| compound | space group | case | functional | remark | result | lab value |
|---|---|---|---|---|---|---|
| Sn₂Ge₃SeTe₄ | Cm, no. 8 | - | r²SCAN | doubtful: it includes the strain energy of another functional's geometry | ΔEf -0.13 eV per atom | - |
| WSnS₄ | Imma, no. 74 | - | LDA | - | density of electronic states g(E) within roughly 0.4 eV on either side of the Fermi level 0.393 states/eV per atom | - |
| Ta₆InSn | Pm3̄, no. 200 | neutral In-on-Ta antisite (In_Ta), 32-atom cell | optB88-vdW | - | density of electronic states g(E) within roughly 0.4 eV on either side of the Fermi level 0.895 states/eV per atom | - |
| BaLa₂HfO₆ | - | slab model of the (001) surface, about 9 Å thick (on the ordered crystal's own axes), with Sc for the outermost La | r2SCAN+rVV10 | - | electron affinity (EA) 2.00 eV | - |
| ZrTaC2 | P4/mmm | (110) surface, 6.9 Å film | r²SCAN | doubtful: it includes the strain energy of another functional's geometry | surface formation energy 1.54 J/m² | - |
| Ti₂CuAl | P4/mmm, no. 123 | substitutional Pb impurity at the Al site (Pb_Al), 25% Pb | PBEsol | - | density of electronic states g(E) within roughly 0.4 eV on either side of the Fermi level 1.005 states/eV per atom | - |
| PbCdTe2 | R3m | - | GLLB-SC | - | computed band gap 1.10 eV | - |
| (110)-oriented zinc-blende AlN surface | - | 7.8 Å film | PBE0@PBE | - | ionization energy 6.79 eV | AlN (P63mc): ionisation energy = 9.5 eV (air-exposed epitaxial film, unchanged after sputter and anneal, synchrotron ARUPS) |
| C54 TiGe2 | Fddd | (010) surface, 8.5 Å film | PBEsol | - | work function φ 4.49 eV | - |
| (110)-oriented zinc-blende TaC surface | - | 8.5 Å film | SevenNet-l3i5 (machine-learned potential) | - | surface formation energy 1.75 J/m² | TaC (phase not stated): mean surface energy = 1.29 J/m² (1373 K) |
| (112̄0)-oriented YAl₃N₄ surface | P3m1, no. 156 | 6.5 Å film | HSE06 | - | electron affinity (EA) 2.07 eV | - |
| Al₂Ga₂P₃As | Amm2, no. 38 | - | PBE | doubtful | electron band mass 0.18 mₑ | - |
| Ni₇Au | Fm3̄m, no. 225 | substitutional Zn impurity at the Au site (Zn_Au), 1 in 4 | LDA | - | density of electronic states g(E) within roughly 0.4 eV on either side of the Fermi level 1.521 states/eV per atom; maximum local spin moment 0.611 μB | - |
| SrSi₂ | P4₁32, no. 213 | - | LAK | doubtful: it includes the strain energy of another functional's geometry | ΔEf -0.32 eV per atom | SrSi2 (I41/amd): formation enthalpy = -120.9 kJ/mol (298 K, Knudsen effusion mass spectrometry and weight loss) |
| CeZr₃O₈ | Pm3̄m, no. 221 | - | SevenNet-l3i5 (machine-learned potential) | - | elastic Debye temperature θD 548.6 K | - |
| (100)-oriented IrPdSi₂ surface | Pmn2₁, no. 31 | 5.3 Å film | PBE | - | work function φ 4.81 eV | - |
| In₂PSb | P3m1, no. 156 | - | PBE | doubtful: it includes the strain energy of another functional's geometry | ΔEf -0.12 eV per atom | - |
| (010)-oriented Ta₂Mo₃ surface | Fmmm, no. 69 | 9.2 Å film | EAM (force field) | - | surface formation energy 2.09 J/m² | - |
| HfZrGe₂O₈ | I4̄, no. 82 | - | r²SCAN | - | computed band gap 4.72 eV | - |
| wurtzite GaN | P63mc | C substituting for N, 1 in 18 | PBE | doubtful: the moment doesn't fit the electron count, so bands are partly filled on this k-mesh | total spin moment ms of the cell 0.778 μB; maximum local spin moment 0.178 μB | - |
| CaInAlO₄ | R3m, no. 160 | - | MACE-MPA-0 (machine-learned potential) | - | atomic volume 13.0 Å³/atom | - |
| (112̄0)-oriented SnGe₃ surface | R3m, no. 160 | 4.2 Å film, hydrogen-capped | r2SCAN+rVV10 | - | ionization energy 5.04 eV | - |
| CaMgF₄ | P4/mmm, no. 123 | - | MACE-MPA-0 (machine-learned potential) | - | atomic volume 12.2 Å³/atom | - |
| InGa2AlO6 | R3 | neutral In vacancy, 40-atom cell | LDA | - | computed widest gap in the density of states around EF 2.923 eV; computed HOMO-LUMO energy gap ΔEHL 0.000 eV | - |